[LDA+U] CuFeLi₄O₄ (space group P2/m, monoclinic): magnetization M = 0.48 μ_B/atom
[DFT (PBEsol)] FeCoPtNi (space group Pm), -0.75% uniaxial strain along [100]: magnetization M = 1.31 μ_B/atom; vs expt.: unstrained FeCoPtNi (alloy, Fm-3m): saturation moment per atom 1.452 μB (50 K, isothermal magnetization)
[AM05] O₃PV (space group R3m, rhombohedral) (remark: not the ground state): magnetization M = 0.00 μ_B/atom
[DFT (PBE)] Co₂CuO₄ (space group Fd-3m, cubic): magnetization M = 0.14 μ_B/atom